Simulation summary

crystal  space group  system  method  remark  result  experiment
CdZn2In2O6  R3m  Mg substituting for Zn (site 1 of 2), 1 in 8  DFT-PBE  -  length of lattice vector a 3.493 angstrom; length of lattice vector c 43.62 angstrom; average bond length at the dopant site (4 nearest neighbors) 2.071 angstrom; ΔV/V (per-atom volumes) -0.113 %  -
Zn2Sn2AsP3  C2  -  DFT-PBEsol  -  atomic volume 23 Å³ per atom  -
alpha-quartz SiO$_2$ (0001) surface  P3$_2$21  d$_{slab}$ = 5.5 Å  DFT-r2SCAN  -  EA 4.4 eV  SiO2 (amorphous): electron affinity 0.9 eV (298 K)
SnSi$_3$  P3m1  -  DFT-PBE  -  atomic volume 24 Å³ per atom  -
A-type Y$_2$O$_3$ (11$\bar{2}$0) surface  -  d$_{slab}$ = 7.3 Å  RPBE  -  theoretical smallest direct gap 3.256 eV  bulk Y2O3 (Ia-3): band gap 5.8 eV
ScHf$_3$Al$_{12}$  P4mm  -  DFT-PBE  -  DOS near E$_F$ (about ±0.4 eV) 0.290 states/eV per atom  -
Pb$_2$SnSSe$_2$ (11$\bar{2}$0) surface  P3m1  d$_{slab}$ = 8.6 Å  DFT (LDA)  doubtful: it includes the strain energy of another functional's geometry  surface energy 0.4 J/m²  -
δ-Ni$_2$Si  -  -  PET-OMat-S (machine-learned potential)  -  atomic volume 11 Å³ per atom  volume 10.92 Å³/atom (diffraction)
Al$_4$Ga$_2$PAs$_2$Sb$_3$  Pm  -  DFT-PBE  -  hole conductivity effective mass (directional harmonic mean) 0.271 m_0; E$_{mix}$ (ref. Ga$_6$PAs$_2$Sb$_3$ and Al$_6$PAs$_2$Sb$_3$, both Pm) 7.700 meV/atom  -
In$_2$Ge$_2$O$_7$  Fd$\bar{3}$m  -  DFT-r2SCAN  -  theoretical largest E$_g$ near the Fermi energy 2.067 eV; theoretical energy gap between occupied and unoccupied states 2.067 eV  In2Ge2O7 (C2/m): band gap 4.43 eV
TiGeO$_4$  Cmmm  -  DFT-PBE  -  length of lattice vector a 6.479 angstrom; cell parameter along the b axis 6.506 angstrom; length of lattice vector c 2.918 angstrom; density 4.982 g/cm³; average nearest-neighbor distance ⟨d$_{NN}$⟩ 1.929 angstrom; smallest interatomic separation 1.914 angstrom  -
AlBN$_2$  Pmc2$_1$  -  DFT-r2SCAN  -  formation energy per atom -1.2 eV per atom  -
RuNi (110) surface  P4/mmm  d$_{slab}$ = 7.3 Å  DFT-r2SCAN  -  electron work function 5.0 eV  -
CoPd (10$\bar{1}$0) surface  P$\bar{3}$m1  d$_{slab}$ = 9.1 Å  PBE+rVV10L  -  magnetization M 1.0 Bohr magnetons per atom  -
ZrCuSiAs (100) surface  P4/nmm  d$_{slab}$ = 3.6 Å  PET-MAD-S 1.6 (machine-learned potential)  -  surface energy 1.4 J/m²  -
GeSi$_2$  P1  substitutional Al impurity at the Ge site (next to 1 Ge and 3 Si), sublattice concentration 1/8  DFT-PBE  doubtful: it includes the strain energy of another functional's geometry  substitution energy E$_{sub}$ 0.6 eV  -
monoclinic CuF$_2$  -  -  DFT-PBE  doubtful: it includes the strain energy of another functional's geometry  formation energy per atom -1.4 eV per atom  formation enthalpy -1.875 eV/atom (298 K)
TaMo3  R-3m  neutral Ta-on-Mo antisite, 32-atom cell  optB88-vdW  -  DOS near E$_F$ (about ±0.4 eV) 0.526 states/eV per atom  -
MoSi  P213  (001) surface, 9.7 Å film  DFT-r2SCAN  -  electron work function 4.1 eV  -
Ni3S2  R32  (0001) surface, 9.3 Å film  PET-OMat-S (machine-learned potential)  -  surface energy 1.1 J/m²  -
Li3Al2  R-3m  -  DFT-PBE  -  DOS near E$_F$ (about ±0.2 eV) 0.197 states/eV per atom  -
TaW$_2$N$_3$  R32  substitutional Bi impurity at the Ta site, biaxial ε$_∥$ = +2% on (0001), doping level 1/4  revPBE  -  DOS near E$_F$ (about ±0.4 eV) 0.432 states/eV per atom  -
WMoSe$_4$  Pmma  atomically thin sheet, 2 ML  DFT (LDA)  -  EA 4.2 eV  -
PtS$_2$  P$\bar{3}$m1  atomically thin sheet, 2 ML  DFT-PBE  -  EA 4.7 eV  -